Calculated properties

GeC (P-6m2, No. 187), atomically thin sheet, layer count 1
functional: rev-vdW-DF2
IP: 4.99 eV

BiSbSeTe<sub>2</sub> (P2/m, No. 10), atomically thin sheet, layer count 1
functional: rev-vdW-DF2
IP: 5.34 eV

ZnO(10-10) surface, film 5.7 angstroms in thickness
functional: LDA
IP: 6.29 eV
expt.: ionisation energy 8 eV ((10-10) face)

Hg<sub>2</sub>ZnSTe<sub>2</sub>(010) surface (Imm2, No. 44), film 4.4 angstroms in thickness
functional: PBEsol
IP: 4.76 eV